Within HSE06, tetragonal NbIrCo2 (space group P4/mmm, tetragonal) (+0.8% (110) biaxial strain) is found to have an atomic volume of 12.8 Å³/atom.

Within r2SCAN, monoclinic In2Al3GaAs4Sb2 (space group Cm, monoclinic) is found to have a theoretical density of 4.780 g/cm^3, a mean nearest-neighbour distance of 2.536 angstrom, a lattice parameter along the a axis of 18.43 angstrom, a unit-cell edge length b of 4.227 angstrom, a length of lattice vector c of 8.475 angstrom and a conventional unit cell angle β of 103.6 degrees.

Within LDA, RuAu3 (space group P-6m2) is found to have a net spin moment of 0.17 μB per atom.

Within LDA, orthorhombic TiFe2Co2Au (space group Imm2, orthorhombic) (+2% (001) biaxial strain) (remark: doubtful) is found to have a D(E) averaged from about 0.2 eV below to about 0.2 eV above EF of 0.852 states/eV per atom, a spin polarisation in the vicinity of the Fermi level of -42.40 % and a largest local spin magnetic moment μ_spin of 2.271 μ_B.

Within PBEsol, cubic Ba2SbAsO6 (space group Fm-3m, cubic) (remark: doubtful: the cell and its end members may not have kept one structure) is found to have a formation energy referenced to the R-3 phases of BaSbO3 and BaAsO3 of 4.641 meV per atom.

tetragonal LuBiO2I2 (space group P4mm, tetragonal) was studied in r²SCAN+D3(BJ), where its mh* (harmonic average over directions) equals 0.626 m_0.

BaVZnF6 (space group P312) was studied in PBEsol, where its bulk modulus B equals 65 GPa.

Within optB88-vdW, trigonal TiHfV2N4 (space group P3m1, trigonal) is found to have a D(E) averaged from about 0.2 eV below to about 0.2 eV above EF of 0.581 states/eV per atom.

tetragonal Ag2HgSnS4 (space group I-42m, tetragonal) (under uniaxial strain of -1% in the [001] direction) was studied in HISS, where its atomic volume equals 24.5 Å³/atom.

Within PET-MAD-S 1.6 (machine-learned potential), tetragonal AgIn2PS2 (space group I-4m2, tetragonal) (remark: without LO-TO splitting) is found to have a top zone-centre optical mode of 326 cm-1.

Fe2Pt3Ni (space group C2/m) was studied in PBEsol+DMFT, where its max. long-lived d moment (PM state) equals 2.776 μ_B and its max. d-shell μ_inst equals 2.947 μ_B.

Within r2SCAN, tetragonal In2Al3P5 (space group I-4m2, tetragonal) (cell parameters taken from In2Al3As5) is found to have a mean nearest-neighbour distance of 2.501 angstrom and a P-site bond length averaged over the 4 nearest neighbours of 2.532 angstrom.

Within HSE06, rhombohedral CaYS2 (space group R-3m, rhombohedral) is found to have a calculated VBM–CBM gap of 0.00 eV.

rhombohedral Ca2BiBr (space group R-3m, rhombohedral) (under uniaxial strain of +1% in the [0001] direction) was studied in MN15, where its calculated VBM–CBM gap equals 1.77 eV.

Within r2SCAN, monoclinic ZrW2N3 (space group Cm, monoclinic) is found to have a theoretical density of 12.85 g/cm^3, a mean nearest-neighbour distance of 2.176 angstrom, a lattice parameter along the a axis of 7.666 angstrom, a unit-cell edge length b of 2.925 angstrom, a length of lattice vector c of 5.900 angstrom and a conventional unit cell angle β of 101.8 degrees.

Within r2SCAN, orthorhombic La2PtCu (space group Amm2, orthorhombic) is found to have a first-shell Cu bond distance (max.) of 3.199 angstrom.

Within r2SCAN, hexagonal NiLuZn (space group P-62m, hexagonal) is found to have a c33 of 120.0 GPa, a c44 of 53.77 GPa, a Voigt-Reuss-Hill Poisson ratio ν_VRH of 0.384, a vL (polycrystal) of 3.732 km/s, a polycrystalline transverse sound velocity of 1.618 km/s and a Debye temperature (elastic) of 213.0 K.

Within PET-OMAD-S (machine-learned potential), monoclinic Sr6SeTe5 (space group C2/m, monoclinic) (remark: without LO-TO splitting) is found to have a top zone-centre optical mode of 150 cm-1.

orthorhombic Mg3InSc4Ni2 (space group Amm2, orthorhombic) was studied in PBEsol, where its calculated VBM–CBM gap equals 0.00 eV.

monoclinic Mg4Se3Te (space group Cm, monoclinic) was studied in LDA, where its atomic volume equals 27.6 Å³/atom.

Within PBEsol, orthorhombic SnGeSi2O8 (space group Cmmm, orthorhombic) is found to have an atomic volume of 9.3 Å³/atom.

Within PBEsol, monoclinic rubidium bisulfide (RbHS) (space group P2_1/m, monoclinic) (cell parameters taken from KHS) is found to have a calculated lowest direct band-gap energy E_dir of 3.322 eV.

Within rVV10, rhombohedral CuYTe2 (space group R3m, rhombohedral) is found to have a calculated VBM–CBM gap of 0.22 eV. Measurements on CuYTe2 (low-temperature trigonal, P-3m1) find a band gap of 0.6 eV (ceramic).

Within r2SCAN, tetragonal ZrPtO4 (space group I4_1md, tetragonal) (remark: without LO-TO splitting) is found to have a top zone-centre optical mode of 765 cm-1.

Within LAK, K2Na2SeTe (space group P4mm) is found to have an atomic volume of 31.8 Å³/atom.

rhombohedral Mg2SeTe (space group R-3m, rhombohedral) (-2.4% (0001) biaxial strain) was studied in PBEsol on HSE06 bands with spin–orbit coupling, where its directionally averaged electron mobility at 300 K equals 200.3 cm²/(V s), its μn (∥ strain plane, avg., 300 K) equals 198.7 cm²/(V s), its μn (300 K, normal to strain plane) equals 203.5 cm²/(V s), its 300 K hole mobility μp, avg. over crystal directions equals 75.10 cm²/(V s), its mean in-plane hole mobility at 300 K (plane of strain) equals 108.8 cm²/(V s) and its mobility of holes along the normal to the strained plane at T = 300 K equals 7.788 cm²/(V s).

Within PBEsol, tetragonal W2TaMo3 (space group P4mm, tetragonal) (cell parameters taken from Ti2TaMo3) is found to have a (ρλ)_c of 8.210 10⁻¹⁶ Ω m².

Within r²SCAN+SOC, rhombohedral Ba2IrCu (space group R3m, rhombohedral) is found to have a ΔEf of -0.17 eV atom⁻¹.

monoclinic Ag2In2SeS3 (space group C2, monoclinic) (+1.5% biaxial strain parallel to (001), zero out-of-plane strain) was studied in optB86b-vdW, where its calculated VBM–CBM gap equals 0.26 eV.

rock-salt HfN (space group Fm-3m) (+2.4% uniaxial strain along [111]) was studied in LDA (VWN), where its D(E) averaged from about 0.2 eV below to about 0.2 eV above EF equals 0.308 states/eV per atom and its average band velocity magnitude at EF equals 10.54 10⁵ m/s.

Within PBEsol, tetragonal Mg3Ir2Ag (space group P4/mmm, tetragonal) is found to have an atomic volume of 15.5 Å³/atom.

Rb2NaKH4 (space group Cmmm) was studied in r2SCAN, where its electron band mass equals 0.52 m_0.